Computed values

With PET-OMat-S+D3(BJ) (machine-learned potential), we obtain for Br1 S1 (Aea2, No. 41) (4 GPa) a V/N of 23.1 Å³/atom. Experiment gives Br1 S1 (Aea2) at ambient pressure a volume of 30.02 Å³/atom (diffraction).
Calculations on Al1 Au2 Cu9 (P-3m1, No. 164) with optPBE-vdW yield a V/N of 13.5 Å³/atom.
With GGA-PBEsol, we obtain for As3 Cs1 Mg4 (P4/mmm, No. 123) a V/N of 26.4 Å³/atom.
With r²SCAN, we obtain for Cu1 F6 Li1 Sr1 (P312, No. 149) (uniaxial [1-100] strain of +0.75%) a V/N of 13.1 Å³/atom.